Computed values

Calculations on tin tungstate (Pnna) with r2SCAN+rVV10 yield a CBM effective mass of 1.77 m0.
Calculations on Cd4BeTe5 (I-4m2) with r2SCAN+rVV10 yield a heat of formation of -0.47 eV per atom.
Calculations on Cu16Fe8Si7AsSe32 (C2) with DFT-r2SCAN yield an elastic shear modulus of 26 GPa and an elastic modulus of 69 GPa.
With r2SCANh, we obtain for Zn16Se15Cl (Cm) a net magnetization of 0.00 μB/atom.
With DFT-r2SCAN, we obtain for NiGe2 (Cmce) a heat of formation of -0.09 eV per atom.
Calculations on beta-zirconium molybdate with DFT-HSE06 yield a calculated minimum direct band gap of 4.46 eV.
Calculations on LaSc2Cu9 (R-3m) with DFT-r2SCAN yield a volume per atom of 15.1 A^3/atom.
With HSE06, as a correction to r2SCAN+rVV10, we obtain for the (001) surface of Ag2Al2SeS3 (C2) (remark: from the mean of two faces 0.4 eV apart) an ionization potential from the HSE06 hybrid functional of 6.63 eV and a hybrid-functional (HSE06) electron affinity at the most stable facet of 3.68 eV.
Calculations on copper germanate (P2_1/c) with r2SCAN+U+rVV10 yield a volume per atom of 10.1 A^3/atom. Measurements on CuGeO3 (Pmma) find a volume of 11.98 Å³/atom (diffraction).
With DFT-HSE06, we obtain for HgAg2SiTe3Se (Cm) a calculated Eg of 0.93 eV.
Calculations on Ba3Rb2I8 (C2/m) with an estimate of Ce³⁺'s light (r2SCAN+U ΔSCF and a learned potential's force constants, scaled to measurement) yield an estimated Eem (Ce³⁺, 5d→4f) of 3.06 eV.
With r2SCAN+rVV10, we obtain for ε-silver vanadium oxide a density of 4.98 g cm⁻³, a signed distance to the hull of all other phases (positive above) of -1 meV/atom and a cohesive energy of 5.53 eV per atom.
Calculations on the (101) facet of IrLi4O4 (I4/m) with DFT-r2SCAN yield an OH adsorption energy (r2SCAN) of 1.06 eV, an OOH adsorption energy (r2SCAN) of 4.03 eV and an adsorption energy of OH relative to that of OOH at the r²SCAN level of -2.967 eV.
Calculations on AlTiHf (P6_3/mmc) with DFT-PBEsol yield an elastic shear modulus of 56 GPa and an elastic modulus of 146 GPa.
Calculations on Pb4(CO3)Br6·H2O (P2_1/m) with DFT-HSE06 yield a calculated minimum direct band gap of 3.98 eV.
Calculations on the (110) surface of V2MnCo3Ga2 (Pn-3m) with DFT-r2SCAN yield an E_surf of 2.30 J/m2.
Calculations on the (100) facet of BiPd3 (Pmma) with DFT-r2SCAN yield a molecular H2S adsorption energy (DFT, r2SCAN) of -0.52 eV.
Calculations on the (101) facet of ordered Ba0.25Sr0.75HfO3 (P4/mmm) with DFT-r2SCAN yield an E_surf of 1.40 J/m2.
Calculations on Cd8GeSi8Sb14O (C2) (no spin) with HSEsol yield a calculated Eg of 0.97 eV.
Calculations on In2ZrSe3 (P21/m) with r2SCAN+rVV10 yield a calculated Eg of 0.24 eV.
Calculations on interstitial N in Nd3Zn4Si4 (Immm) with revTPSS (remark: in a cell of 22 atoms) yield a binding energy of a single interstitial N atom of -0.41 eV and a volume occupied by a single inserted N atom of 2.5 Å^3.
With HSE06+D3, we obtain for wurtzite magnesium sulfide (P6_3mc) a volume per atom of 21.8 A^3/atom. In experiments on MgS (Fm-3m), the volume is 17.61 Å³/atom (diffraction).
With DFT-HSE06, we obtain for ScGd3O6 (Cmc2_1) a calculated minimum direct band gap of 5.23 eV.
With DFT-r2SCAN, we obtain for Bi2Rh2Li3 (R-3m) a density of 8.70 g cm⁻³, a signed distance to the hull of all other phases (positive above) of 32 meV/atom, a cohesive energy of 3.30 eV per atom and a DOS(EF) of 0.20 per eV per atom.